First-principles data

mBJ run on CdSnSb2 (I-42d), -1.5% biaxial strain in the (001) plane (remark: doubtful: the gap is so narrow that the bands may be crossed or inverted) finished: calculated min. direct gap = 0.129 eV
GGA-PBEsol run on ScLaO3 (C2/c) finished: harmonic mean of the directional hole effective masses = 0.853 mₑ
PBE+D3(BJ) run on α-bismuth selenide, (0001) in-plane biaxial strain of +0.8% (remark: without LO-TO splitting) finished: highest optical phonon frequency at Γ = 176 cm⁻¹; vs experiment: Bi2Se3 (R-3m): highest zone-centre phonon 178 cm⁻¹ (at 4 K, by Raman scattering, on a single crystal)
MACE-MPA-0 (machine-learned potential) run on Zr2VN (P63/mmc) (remark: without LO-TO splitting) finished: highest optical phonon frequency at Γ = 414 cm⁻¹
PBE0 run on Y2ScGaN4 (R-3m), on the lattice of Y2ScInN4 finished: calculated min. direct gap = 3.214 eV
GGA-PBE run on cadmium iodide (CdI2), freestanding sheet finished: electron effective mass m* = 0.50 mₑ
GGA-PBEsol run on Co3Ti2Si4 (P-3m1) finished: crystallographic density Dx = 5.208 g/cm3, average distance from each atom to its closest neighbor = 2.320 Å, a-axis length = 3.833 Å, lattice constant c = 9.641 Å, mean distance between the titanium site and the 10 closest atoms = 2.667 Å
GGA-PBE run on SiO2 (C2/c) (remark: without LO-TO splitting) finished: highest optical phonon frequency at Γ = 1220 cm⁻¹; vs experiment: SiO2 (rutile (stishovite), P42/mnm): highest zone-centre phonon 967 cm⁻¹ (Raman scattering)
r²SCAN run on Nb3MoCrN5 (P3m1) finished: density of electronic states g(E) within roughly 0.2 eV on either side of the Fermi level = 0.427 states/eV per atom
GGA-PBE run on ScInSn2Al2O8 (Pm), P = 3 GPa finished: crystallographic density Dx = 5.517 g/cm3, average distance from each atom to its closest neighbor = 2.000 Å, mean distance between the tin site and the 4 closest atoms = 2.414 Å
MACE-MPA-0 (machine-learned potential) run on Ba2ZrSnO6 (P4/mmm), [110] axis strained uniaxially by +2% finished: volume = 15 Å3/atom
PET-OMat-S (machine-learned potential) run on Cu3AsSe3S (R3m) finished: B0 = 30 GPa